Calculations on low quartz (SiO₂) with rigid-ion Morse (force field) yield a cell volume per atom of 13 Å3/atom. Experiment gives it a volume of 12.58 Å³/atom (diffraction).